1. KF3 (R-3m): HSE06 volume 21.8 Å³/atom
2. NiOs2Ir2 (I4/mmm): r2SCAN volume 13.5 Å³/atom
3. BaGeF4 (C2/m): r2SCAN+rVV10 volume 16.1 Å³/atom
4. RbSb2O3Br (Fmm2): r2SCAN+rVV10 volume 24.0 Å³/atom
5. FeTiO3 (R3c): r2SCAN volume 10.2 Å³/atom; vs lab value: FeTiO3 (R-3): volume = 10.53 Å³/atom (diffraction)
6. CaAgP (P63/mmc): HSE06 volume 21.0 Å³/atom; vs lab value: CaAgP (P-62m): volume = 19.93 Å³/atom (diffraction)
7. La2CrReN6 (Fm-3m), spin-unpolarized: r2SCAN volume 11.7 Å³/atom
8. Na4P2S7 (C2): r2SCAN+rVV10 volume 24.8 Å³/atom